Computed values

We ran DFT (r2SCAN) on B3 BeSe (+2.4% isotropic strain within the (111) plane) (remark: without LO-TO splitting) and found that its ω_max(Γ) is 487 cm-1. Experiment gives BeSe (F-43m) a highest zone-centre phonon of 501 cm⁻¹ (film, Raman scattering).

When AlIn4N2Sb3 [R3m] is calculated with DFT (r2SCAN), the unit-cell parameter a is 4.090 Å, the unit-cell parameter c is 52.26 Å, the crystal density is 5.787 g/cm^3 and the avg. NN distance rNN is 2.368 Å.

When TaBiV2O10 [Amm2] is calculated with DFT (PBEsol) (remark: doubtful), the ⟨ε∞⟩ is 6.490 and the directionally averaged long-wavelength refractive index is 2.548.

When BAl4As4Sb [I-4m2] ([100], [001] shear strain component = +4.5%) is calculated with hybrid DFT (HSE06) (remark: without LO-TO splitting), the ω_max(Γ) is 579 cm-1.

When Ag3CoC6N6 [P-31m] is calculated with DFT (PBEsol), the calculated band gap is 3.17 eV.

When ordered Mg0.5Cd0.5Pd [Fm-3m] is calculated with r2SCAN+D3(BJ)-ATM, the density of states within about 0.2 eV of the Fermi energy is 0.389 states/eV per atom, the mean Fermi speed is 8.531 10⁵ m/s, the direction-averaged ωp is 7.466 eV and the mean ρ0 × λ over crystal directions is 8.710 10⁻¹⁶ Ω m².

We ran SCAN+rVV10 on ZnAgNi2 [Fm-3m] (pressurized to 16 GPa) (remark: doubtful) and found that its mean Fermi speed is 6.426 10⁵ m/s.

When Pt3Fe [I4/mmm] is calculated with DFT (r2SCAN), the density of states within about 0.2 eV of the Fermi energy is 0.815 states/eV per atom, the mean Fermi speed is 3.293 10⁵ m/s, the spin polarisation in the vicinity of the Fermi level is -20.38 % and the maximum site-projected spin moment is 3.487 μ_B. In experiments on Pt3Fe (Pm-3m), the ordered moment is 3.3 μB (for Fe, neutron diffraction).